First-principles data

Q: What does DFT (r2SCAN) give for Sm8Pd7SnSb16 in I-4m2 (no spin)?
A: The ΔEf is -0.88 eV/atom.

Task: estimate the DFT (r2SCAN) result for Hf₃As (112̄) in C2/c, monoclinic.
Answer: electron work function 3.81 eV

Q: What does DFT (r2SCAN) give for Ga₂AlAsSe₃ in P1, triclinic?
A: The bulk modulus K is 47 GPa.

Task: estimate the DFT (r2SCAN) result for Mo2P3 in C2/m.
Answer: bulk modulus K 123 GPa

Task: estimate the r2SCAN+rVV10 result for Li2MnBr6 in R-3.
Answer: ΔEf -1.20 eV/atom

Task: estimate the DFT (r2SCAN) result for Tm₁₁Rh₄In₉ in Cmmm, orthorhombic.
Answer: minimum site-exchange energy of two unlike atoms 1.29 eV

Task: estimate the derived from HSE06, and from the study of doping limits (r2SCAN+rVV10, against HSE06's band edges) result for ordered InAs₀.₇₅P₀.₂₅ in P4̄3m, cubic.
Answer: Fermi energy range ΔEF between the two doping limits 2.32 eV

Task: estimate the hybrid DFT (HSE06) result for BaLa₂ZnO₅ in I4/mcm, tetragonal.
Answer: calculated energy gap 4.65 eV
Measurements on it find an optical gap of 4.7 eV (roughly, from a Tauc plot for an indirect gap, at an unstated temperature, by diffuse reflectance, on a powder).

Q: What does DFT (r2SCAN) give for LuCuSi in P6₃/mmc, hexagonal?
A: The average volume per atom is 17.4 Å³ per atom.
Measurements on it find a volume of 17.33 Å³/atom (diffraction).

Task: estimate the DFT-PBEsol result for epsilon-Cu₃Sn in Pmmn, orthorhombic.
Answer: G 46 GPa and modulus of elasticity 123 GPa
As measured, it has a shear modulus of 46.7 GPa (ultrasonic pulse-echo) and a Young's modulus of 123.2 GPa (ultrasonic pulse-echo).

Task: estimate the DFT (r2SCAN) result for TiTa₅ in P2₁/m, monoclinic.
Answer: G 56 GPa and modulus of elasticity 153 GPa

Task: estimate the r2SCAN+rVV10 result for chalcopyrite BeGeP₂ (213) (remark: may be polar).
Answer: surface energy 1.45 J m-2

Task: estimate the DFT (r2SCAN) result for Nb₂S in C2/m, monoclinic.
Answer: bulk modulus K 139 GPa

Task: estimate the DFT (r2SCAN) result for Zr₂PdGa₃ (312̄) in Cm, monoclinic.
Answer: surface energy 1.57 J m-2

Task: estimate the a search for surface states (r2SCAN+rVV10) result for ordered GeTe₀.₈₇₅S₀.₁₂₅ in R3m, rhombohedral (remark: may differ on a face or cut of like energy; a narrow gap among heavy atoms, without spin-orbit coupling).
Answer: calculated band gap of the surface at the semilocal level 0.40 eV

Task: estimate the HSEsol result for BiIn15Te8Se16 in P1 (no spin).
Answer: average volume per atom 34.4 Å³ per atom

Q: What does r2SCAN+rVV10 give for AgCuHgSnTe₄ (110) in I4̄, tetragonal?
A: The surface energy is 0.46 J m-2.

Task: estimate the r2SCAN+D4 result for GeSeS in P2₁/c, monoclinic.
Answer: exfoliation energy 13.6 meV/Å² and non-dispersion part of the exfoliation energy 4.37 meV/Å²

Task: estimate the DFT (r2SCAN) result for CsZr₂Sb₃O₁₂ in R3̄c, rhombohedral.
Answer: ΔEf -2.15 eV/atom

Task: estimate the the study of doping limits (r2SCAN+rVV10, against HSE06's band edges) result for CdZnGe2As4 in I-4.
Answer: E_CBM − E_pin for n-type doping -0.15 eV, p-type pinning energy relative to the VBM -0.11 eV and lower of the two doping limits, each measured into the gap from its band edge -0.15 eV

Q: What does r2SCAN+U give for Ni₂Co(PO₄)₂ in P2₁, monoclinic?
A: The bulk modulus K is 109 GPa.

Task: estimate the DFT (r2SCAN) result for ScHfSb in I4/mmm.
Answer: area-averaged γ of the equilibrium crystal shape (ECS) 1.17 J m-2, area fraction of the dominant facet family in the Wulff shape 43 %, flatness of the minimum-surface-energy crystal shape 1.42, particle elongation (Gibbs–Wulff construction) 1, particle sphericity from the Wulff construction 0.90 and 5 nm particle formation energy -0.520 eV/atom

Q: What does DFT (r2SCAN) give for Na4TiO4 in P-1?
A: The ΔEf is -2.34 eV/atom.

Task: estimate the r2SCAN+rVV10 result for a neutral silver vacancy in Ag₃AsS₄ (silver tetrathioarsenate) in Pmn2₁, orthorhombic (silver chemical potential at its upper limit).
Answer: defect formation energy 0.80 eV